Simulation summary

## FeNi$_{2}$ (P$\bar{6}$2m)
GGA-PBEsol results
K$_{0}$: 217 GPa

## Ca$_{2}$VO$_{3}$ (Immm)
PBEsol+DMFT results
long-time d-shell moment in the paramagnet (maximum over sites): 2.929 μB
highest instantaneous on-site magnetic moment of the d electrons: 3.000 μB

## ordered In$_{0.8}$Ga$_{0.2}$P$_{0.8}$As$_{0.2}$(100) surface (I$\bar{4}$m2), 4.1 Å thick
HSE06 results
computed smallest valence-to-conduction band gap at the same k-point: 2.001 eV

## Pd4Au3Sn2 (C2/m), (010) surface, 8.3 Å film
r²SCAN results
E$_{vac}$ − E$_{F}$: 4.7 eV

## Mn3Ga4 (R-3m), (10-11) surface, 10.6 Å film
r²SCAN+rVV10 results
remark: doubtful: it includes the strain energy of another functional's geometry
surface energy γ: 1.4 J/m2

## Ti6CuAl (P-6m2), neutral Ti vacancy (site 1 of 2), 24-atom cell
LDA results
electronic density of states near the Fermi level (within about 0.4 eV): 1.411 states/eV per atom

## AuIn2 (Fm-3m)
WC results
remark: doubtful
electronic density of states near the Fermi level (within about 0.4 eV): 0.315 states/eV per atom

## CdO (Pm$\bar{3}$n)
TASK results
computed largest gap near E$_{F}$: 1.570 eV
computed energy separation between the highest filled and lowest empty states: 1.570 eV
lab value: CdO (Fm-3m): band gap 0.8 eV

## D019 WCo$_{3}$, Y at the W position, 1-in-6 replacement
PBEsol+DMFT results
long-time d-shell moment in the paramagnet (maximum over sites): 0.246 μB
highest instantaneous on-site magnetic moment of the d electrons: 1.461 μB

## TiMo5Pt2 (P-4m2), Nb substituting for Ti, 1 in 4
GGA-PBEsol results
electronic density of states near the Fermi level (within about 0.4 eV): 1.030 states/eV per atom

## WIr$_{2}$In(110) surface (P4/mmm), 16.1 Å thick
r²SCAN+SOC results
electronic density of states near the Fermi level (within about 0.2 eV): 0.483 states/eV per atom

## MgGaAlSe$_{3}$Te (P1)
GGA-PBEsol results
ΔH$_{f}$: -0.8 eV atom⁻¹

## Nb$_{3}$TaC$_{3}$ (Cmcm)
rev-vdW-DF2 results
computed energy band gap: 0.0 eV

## Cu4Zn4Al (I4/mmm), (110) surface, 11.0 Å film
GGA-PBEsol results
E$_{vac}$ − E$_{F}$: 4.5 eV

## Ru2CuO6 (P42/mnm), (100) surface, 9.0 Å film
vdW-DF results
electronic density of states near the Fermi level (within about 0.2 eV): 0.590 states/eV per atom

## YAlO3 (Pnma), P substituting for O (4-fold site), 4.17% P
r²SCAN results
cell length a: 5.345 Å
lattice parameter b: 7.610 Å
length of lattice vector c: 5.228 Å
mean dopant–neighbour distance over the 2 closest atoms: 2.215 Å
change in cell volume per atom: 4.458 %

## WNi$_{9}$Sn$_{2}$ (P4/mmm), Zn at the Sn position, 1-in-8 replacement
r²SCAN results
substitutional energy: -0.4 eV

## ordered In$_{0.875}$Ga$_{0.125}$P$_{0.5}$As$_{0.5}$ (Pmm2), neutral interstitial O, 32-atom simulation cell
CAM-B3LYP results
computed largest gap near E$_{F}$: 3.519 eV
computed energy separation between the highest filled and lowest empty states: 3.519 eV

## Ba$_{2}$In$_{2}$O$_{5}$ (P4/mmm), Hg at the In position, 1-in-8 replacement
LDA results
remark: doubtful: the moment doesn't fit the electron count, so bands are partly filled on this k-mesh
net magnetic moment of the simulation cell (spin only): 0.816 μB
maximum site-projected spin moment: 0.148 μB

## TaRhP(001) surface (Pnma), 10.7 Å thick
HSE06 results
E$_{vac}$ − E$_{F}$: 4.4 eV

## Sr$_{3}$In$_{4}$Ga$_{2}$(010) surface (C2/m), 4.9 Å thick
r²SCAN+SOC results
electronic density of states near the Fermi level (within about 0.2 eV): 0.609 states/eV per atom

## Y$_{6}$Rh$_{5}$Ga(001) surface (Immm), 21.7 Å thick
GGA-PBEsol results
electronic density of states near the Fermi level (within about 0.2 eV): 0.607 states/eV per atom

## LaCuNiGe$_{2}$(100) surface (P4/nmm), 4.2 Å thick
vdW-DF2 results
remark: doubtful: it includes the strain energy of another functional's geometry
surface energy γ: 0.9 J/m2

## Sr$_{5}$Ir$_{3}$O$_{12}$ (P$\bar{6}$2m), Mo at the Ir position, 1-in-6 replacement
r²SCAN+D3(BJ) results
remark: doubtful: the cells may be in different spin or electronic states, so their differences needn't come from the stated change
substitutional energy: -5.1 eV

## Sc$_{3}$HfC$_{2}$S$_{2}$ (P3m1), P at the S position (next to 3 Hf and 3 Sc), 1-in-8 replacement
HSE06 results
substitutional energy: 1.2 eV

## SnGe$_{4}$C(010) surface (Cm), 3.8 Å thick
LDA results
ionization potential: 4.8 eV

## tetragonal BaWO$_{4}$, Hf at the W position, 1-in-4 replacement
r²SCAN results
remark: doubtful
substitutional energy: 2.9 eV

## Pd$_{3}$Pt$_{2}$NiGe$_{3}$ (Pm)
r²SCAN+SOC results
electronic density of states near the Fermi level (within about 0.4 eV): 0.260 states/eV per atom

## Ti$_{3}$Te(111) surface (Pm$\bar{3}$m), 9.4 Å thick
GGA-PBEsol results
surface energy γ: 1.4 J/m2

## Mn2GeI6 (P-31m), sheet, 1 layer
PBEsol+SOC results
remark: not the ground state
magnetic moment per atom: 1.1 μB/atom

## Mn$_{3}$Ge (R$\bar{3}$m)
PET-OMat-S (machine-learned potential) results
Hill-averaged shear modulus G$_{H}$: 69.09 GPa
Hill Young's modulus E$_{H}$: 181.6 GPa
elastic constant C$_{11}$: 290.2 GPa
elastic constant C$_{12}$: 112.9 GPa
elastic constant C$_{13}$: 85.38 GPa
elastic constant C$_{33}$: 316.6 GPa

## CaAgAl$_{6}$ (P4/mmm)
r²SCAN results
cell length a: 4.277 Å
length of lattice vector c: 8.702 Å